DFT results

Calculations on AuLaO2 (P6_3/mmc) with PBE yield a theoretical energy band gap of 2.64 eV.

With r2SCAN, we obtain for Cu2AlGaO4 (P-3m1) a lowest optical-branch frequency at the BZ center (negative for an imaginary mode) of 63.28 cm-1.

With LDA, we obtain for MgSiN2 (magnesium silicon nitride) (R3m) (on the lattice of MgGeN2) a mean nearest-neighbour (NN) spacing of 1.810 Å and a Si-site bond length averaged over the 4 nearest neighbours of 1.873 Å.

With PET-OMAD-S (machine-learned potential), we obtain for In3GaO6 (R3) (+2.4% biaxial strain in the (0001) plane) an energy relative to the unstrained structure of 14.24 meV atom⁻¹ and a ⟨σ_∥⟩ (tension positive) of 7.831 GPa.

Calculations on BaSrTiSnO6 (Pmmm) with rigid-ion Morse (force field) yield a volume per atom of 13.1 Å³/atom.

Calculations on SnSi3Ge4 (I-42m) (+3.6% shear strain between [001] and [110]) with r2SCAN yield a lowest optical-branch frequency at the BZ center (negative for an imaginary mode) of 87.29 cm-1.

With PBE+U, we obtain for ilmenite nickel titanate (R-3) (+2.4% uniaxial strain along [1-100], other dimensions held) a magnetic moment of 0.40 μB per atom. Experimentally, unstrained NiTiO3 (R-3) has a saturation moment per atom of 0.446 μB (in a saturating field, 1.5 K, pulsed-field magnetisation).

Calculations on Cd2BiCl (R3m) with r2SCAN+D4 (remark: doubtful) yield an avg. Fermi velocity v_F of 3.465 10⁵ m/s.

Calculations on SiGe (Pmna) (-2% biaxial strain in the (001) plane) with PBEsol yield a volume per atom of 20.9 Å³/atom.

Calculations on a sheet of HfSnS4 (+4.5% uniaxial strain along a shortest lattice vector, other dimensions held) with LDA yield an energy relative to the unstrained structure of 17.25 meV atom⁻¹ and a σ_2D (uniaxial, tensile positive) of 3.218 N/m.

Calculations on Ga3AsP2O12 (C2) (+0.8% biaxial strain in the (001) plane) with GLLB-SC yield a theoretical energy band gap of 6.85 eV.

With LDA, we obtain for InGaAl2N4 (I-4) (-2.4% uniaxial strain along [100]) a static dielectric constant κ of 9.7.

With LDA, we obtain for cubic K3Sb (Fm-3m) (on the lattice of K3Bi) (remark: without LO-TO splitting) a top zone-centre optical mode of 115 cm-1.

Calculations on Sn3SSe5 (P3m1) (+2% biaxial strain in the (0001) plane, other dimensions held) with HSE06@PBE yield a theoretical smallest direct gap of 1.215 eV. In the lab, unstrained Sn3SSe5 (alloy, P-3m1) shows an optical gap of 1.41 eV (300 K, piezoreflectance).

With LDA, we obtain for ReWS2Se2 (P3m1) a volume per atom of 17.8 Å³/atom.

Calculations on Sr2NiB6O12 (R-3) with PBE+U yield a theoretical gap between occupied and unoccupied bands at the sampled k-points (may overestimate the band gap, reported as 0 below 0.1 eV) of 4.75 eV.

Calculations on Sr2ScNbO6 (I4/m) (-1.5% uniaxial strain along [100]) with PBEsol yield a volume per atom of 12.8 Å³/atom.

With PBEsol, we obtain for InGaN2 (P3m1) (-1.2% biaxial strain in the (0001) plane) (remark: doubtful: the gap is so narrow that the bands may be inverted) an average electron effective mass of 0.05 m₀.

With LDA, we obtain for a two-dimensional (2D) nanosheet of GaSe (gallium selenide) (+0.5% uniaxial strain along a shortest lattice vector) an E_vac − E_CBM of 3.81 eV.

With PET-OMat-S (machine-learned potential), we obtain for WMoO6 (P4/nmm) a lowest optical-branch frequency at the BZ center (negative for an imaginary mode) of -116.1 cm-1.

Calculations on a two-dimensional (2D) nanosheet of Hf3ZrSe4Te4 (+1.5% biaxial strain in its plane) with PBE yield an E_vac − E_CBM of 4.77 eV.

Calculations on Hf2TaNbN4 (P3m1) (P3m1 order with 20% unlike pairs) with r2SCAN yield a volume per atom of 11.1 Å³/atom.

With SevenNet-0+D3(BJ) (machine-learned potential), we obtain for Ga4AlN5 (R3m) (+3.38% shear strain between [1-100] and [0001]) an energy relative to the unstrained structure of 3.088 meV atom⁻¹ and a τ of 2.576 GPa.

Calculations on AuBiS2 (P3m1) (at 6 GPa) with LDA yield an electronic density of states near the Fermi level (within about 0.2 eV) of 0.349 states/eV per atom and an avg. Fermi velocity v_F of 3.885 10⁵ m/s.